DFT results

Q: What does MACE-MPA-0 (machine-learned potential) give for SnBi₂Te₄ [I4̄m2] (+1% uniaxial strain parallel to [001])?
A: The cell volume per atom is 36.0 Å³ per atom.

When unstrained CaCH2O3Cl (C2/m) is measured, the volume is 11.88 Å³/atom (diffraction).
Q: What does DFT (PBE) give for CaCH2O3Cl [C2/m] (-2% biaxial strain in the (001) plane)?
A: The cell volume per atom is 12.1 Å³ per atom.

Q: What does r2SCAN meta-GGA give for LaY [P6̄m2]?
A: The cell volume per atom is 35.5 Å³ per atom.

Task: estimate the SevenNet-0 (machine-learned potential) result for Li2Cu4BiAsO8 [P4mm].
Answer: cell volume per atom 12.4 Å³ per atom